Compound & Symmetry & Method & Remark & Result & experimental value \\
\hline
NbMnLaCaO$_{6}$ & P2$_{1}$ & r²SCAN+U & - & largest atomic moment 4.18 μB; magnetisation 0.00 T; lead of parallel spins over the best other order -6 meV per magnetic atom & - \\
Cr$_{2}$MnO$_{4}$ & Fd-3m & r²SCAN+U+rVV10 & - & largest atomic moment 4.00 μB; magnetisation 0.16 T; lead of parallel spins over the best other order -27 meV per magnetic atom & saturation moment per atom 0.171 μB (spinel) \\
MgFeAl$_{6}$Si$_{2}$O$_{18}$B$_{2}$ & Pmc2$_{1}$ & r²SCAN+U & - & largest atomic moment 3.39 μB; magnetisation 0.00 T; lead of parallel spins over the best other order -1 meV per magnetic atom & - \\
FeMo$_{4}$Ta$_{5}$ & P4/mmm & r2SCAN & the magnetic order is undecided & largest atomic moment 1.82 μB; magnetisation 0.00 T; size of the spin polarisation at Fermi level 0.00 %; lead of parallel spins over the best other order -2 meV per magnetic atom & - \\
Zn$_{4}$Fe$_{3}$ & P6$_{3}$/m & r2SCAN & - & largest atomic moment 2.76 μB; magnetisation 1.02 T; size of the spin polarisation at Fermi level 19 %; lead of parallel spins over the best other order 58 meV per magnetic atom & - \\
Mn13Ge2 & C2/m & r2SCAN & - & largest atomic moment 3.77 μB; magnetisation 0.00 T; size of the spin polarisation at Fermi level 0.00 %; lead of parallel spins over the best other order -170 meV per magnetic atom & - \\
W$_{10}$O$_{29}$ & P2/m & r²SCAN+U & the magnetic order is undecided & largest atomic moment 0.08 μB; magnetisation 0.01 T; size of the spin polarisation at Fermi level 7 % & - \\
Co$_{2}$FeSc & R-3m & r2SCAN & - & largest atomic moment 2.80 μB; magnetisation 1.05 T; lead of parallel spins over the best other order 144 meV per magnetic atom & - \\
Ga$_{2}$Fe$_{8}$Si & C2/m & r2SCAN & - & largest atomic moment 2.70 μB; magnetisation 1.78 T; size of the spin polarisation at Fermi level 39 %; lead of parallel spins over the best other order 52 meV per magnetic atom & - \\
Fe$_{3}$Mn & Pm-3m & r2SCAN & - & largest atomic moment 3.72 μB; magnetisation 0.71 T; size of the spin polarisation at Fermi level 86 %; lead of parallel spins over the best other order -23 meV per magnetic atom & - \\
Cu$_{3}$GdBa$_{2}$O$_{6}$ & P4/mmm & r²SCAN+U & - & largest atomic moment 6.89 μB; magnetisation 0.00 T; lead of parallel spins over the best other order -116 meV per magnetic atom & - \\
NbV3O8 & Amm2 & r²SCAN+U & - & largest atomic moment 1.43 μB; magnetisation 0.37 T; lead of parallel spins over the best other order 7 meV per magnetic atom & - \\
monoclinic double perovskite MnNiLu$_{2}$O$_{6}$ & - & r²SCAN+U & - & largest atomic moment 2.70 μB; magnetisation 0.55 T; lead of parallel spins over the best other order 9 meV per magnetic atom & saturation moment per atom 0.52 μB (2.5 K, magnetometry) \\
Cr$_{2}$Nb$_{2}$C$_{3}$ & C2/m & r2SCAN & - & largest atomic moment 1.20 μB; magnetisation 0.00 T; size of the spin polarisation at Fermi level 0.00 %; lead of parallel spins over the best other order -45 meV per magnetic atom & - \\
Bi3V16O32 & P1 & r²SCAN+U & the magnetic order is undecided & largest atomic moment 1.39 μB; magnetisation 0.46 T; lead of parallel spins over the best other order 1 meV per magnetic atom & - \\
La$_{2}$BaO$_{2}$ & I4/mmm & PBEsol & the magnetic order is undecided & largest atomic moment 0.24 μB; magnetisation 0.09 T; size of the spin polarisation at Fermi level 2 % & - \\
Mn2AlSi & I4/mmm & r2SCAN & - & largest atomic moment 2.99 μB; magnetisation 0.00 T; size of the spin polarisation at Fermi level 0.00 %; lead of parallel spins over the best other order -52 meV per magnetic atom & - \\
FeCu$_{3}$S$_{4}$ & I-42m & r2SCAN & - & largest atomic moment 3.27 μB; magnetisation 0.25 T; size of the spin polarisation at Fermi level 79 %; lead of parallel spins over the best other order 112 meV per magnetic atom & - \\
Co$_{3}$MnGe$_{2}$ & P-3m1 & r2SCAN & - & largest atomic moment 3.29 μB; magnetisation 1.01 T; size of the spin polarisation at Fermi level 57 %; lead of parallel spins over the best other order 57 meV per magnetic atom & - \\
Ti$_{2}$Mn$_{3}$Li$_{4}$O$_{10}$ & P-1 & r²SCAN+U & - & largest atomic moment 4.14 μB; magnetisation 0.00 T; lead of parallel spins over the best other order -25 meV per magnetic atom & - \\
CrAgRb$_{2}$Cl$_{6}$ & P-3m1 & r2SCAN & - & largest atomic moment 2.72 μB; magnetisation 0.00 T; lead of parallel spins over the best other order -1 meV per magnetic atom & - \\
V$_{4}$LiO$_{10}$ & P1 & r²SCAN+U & the magnetic order is undecided & largest atomic moment 0.66 μB; magnetisation 0.00 T; lead of parallel spins over the best other order -1 meV per magnetic atom & - \\
Ni$_{3}$Fe$_{2}$ & I4/mmm & r2SCAN & - & largest atomic moment 2.96 μB; magnetisation 1.65 T; size of the spin polarisation at Fermi level 55 %; lead of parallel spins over the best other order 31 meV per magnetic atom & Fe0.4Ni0.6 (alloy, Fm-3m): saturation moment per atom 1.5 μB (magnetisation) \\
SnMnCdO$_{4}$ & Imma & r²SCAN+U & - & largest atomic moment 4.23 μB; magnetisation 0.00 T; size of the spin polarisation at Fermi level 0.00 %; lead of parallel spins over the best other order -7 meV per magnetic atom & - \\